ZrF4 (space group Cmme); r²SCAN+rVV10; volume per atom 12.5 A^3/atom; vs observed: ZrF4 (P42/m): volume 12.04 Å³/atom (293 K, diffraction)
InVO$_4$ (space group Pca2$_1$); r²SCANh; volume per atom 10.6 A^3/atom; vs observed: InVO4 (Cmcm): volume 13.53 Å³/atom (diffraction)
ScRhP (space group P$\bar{6}$2m); DFT-r2SCAN; volume per atom 15.1 A^3/atom
Na$_2$LiMnAs$_2$ (space group Ibam); DFT-r2SCAN; volume per atom 20.7 A^3/atom
AgCu$_2$SbO$_4$ (space group C2/c); r²SCAN+rVV10; volume per atom 13.9 A^3/atom
ZnMnCrTe3 (space group I4mm); r²SCAN+rVV10; volume per atom 23.5 A^3/atom
BaCrMoTe$_4$ (space group P1); DFT-r2SCAN; volume per atom 31.7 A^3/atom
Ca2Nd2Sb2O (space group I4/mmm); DFT-r2SCAN; volume per atom 27.6 A^3/atom
SrNbWO6 (space group P212121); DFT-r2SCAN; volume per atom 13.1 A^3/atom
CdMn3Ti2O8 (space group P2221); r²SCAN+U; volume per atom 12.0 A^3/atom
Ti3Ta3Mn6Ge5Si (space group Amm2); DFT-r2SCAN; volume per atom 15.0 A^3/atom
Sr$_4$Ni$_3$C$_5$ (space group C2/m), no spin; DFT-r2SCAN; volume per atom 17.7 A^3/atom
Na4TcSe5 (space group P-1), nonmagnetic calculation; DFT-r2SCAN; volume per atom 23.6 A^3/atom
WRuIr$_2$Pt (space group P2$_1$/m); DFT-r2SCAN; volume per atom 14.5 A^3/atom
Sr$_2$Zn$_2$TiN$_4$ (space group C2/m); DFT-r2SCAN; volume per atom 14.8 A^3/atom
AlVO$_4$ (space group Cmcm), no spin; DFT-r2SCAN; volume per atom 10.8 A^3/atom
Al$_2$Mo$_4$O$_9$ (space group C2/m); r²SCAN+U; volume per atom 11.8 A^3/atom
Hg$_2$ZnO$_3$ (space group Cc); r²SCAN+rVV10; volume per atom 14.6 A^3/atom
Pd$_2$O(SO$_4$) (space group P2/m); r²SCAN+rVV10; volume per atom 12.3 A^3/atom
BaZr$_4$Si$_2$ (space group P4$_2$/mnm); DFT-r2SCAN; volume per atom 24.2 A^3/atom
Ga2Te3 (space group P21/c); DFT-r2SCAN; volume per atom 34.7 A^3/atom
Pr$_8$Ru$_4$O$_{19}$ (space group P$\bar{4}$); DFT-r2SCAN; volume per atom 14.6 A^3/atom
SrCrTiO6 (space group P-1), no spin; DFT-r2SCAN; volume per atom 13.8 A^3/atom
CaCoMgS<sub>4</sub>Sn (space group P2<sub>1</sub>/m); DFT-r2SCAN; volume per atom 21.8 A^3/atom
SrZr$_2$VN$_5$ (space group Cmc2$_1$); DFT-r2SCAN; volume per atom 13.7 A^3/atom
AlGe (space group Cmcm); DFT-r2SCAN; volume per atom 19.6 A^3/atom
Cu$_3$Pt$_2$GaIr$_6$S$_{16}$ (space group I$\bar{4}$2m); DFT-HSE06; volume per atom 17.5 A^3/atom
Ca$_2$CoSn$_5$ (space group I$\bar{4}$2d); DFT-r2SCAN; volume per atom 27.5 A^3/atom
Cu$_2$NbO$_3$ (space group P$\bar{1}$); DFT-r2SCAN; volume per atom 13.2 A^3/atom
Sr$_3$ScMoO$_6$ (space group R$\bar{3}$c); DFT-r2SCAN; volume per atom 14.1 A^3/atom
Y$_2$Mg$_4$C$_3$Se (space group P$\bar{1}$); DFT-r2SCAN; volume per atom 18.9 A^3/atom
RhMo$_2$Te$_4$ (space group P$\bar{1}$); r²SCAN+rVV10; volume per atom 25.1 A^3/atom